With HSE06, we obtain for MgZnO2 (P3m1) a calculated energy band gap of 3.50 eV. Measurements on Mg0.5Zn0.5O (alloy) find a band gap of 4.5 eV (film, metastable solid solution).
With r²SCAN, we obtain for a neutral vacancy on the Ge sublattice (V_Ge) in LiGe2N3 (Cmc2_1) (36-atom host supercell) a calculated largest energy gap near the Fermi level of 1.889 eV and a calculated energy gap between occupied and unoccupied states of 0.437 eV. In the lab, undoped LiGe2N3 (Cmc21) shows a band gap of 3.9 eV (powder, diffuse reflectance).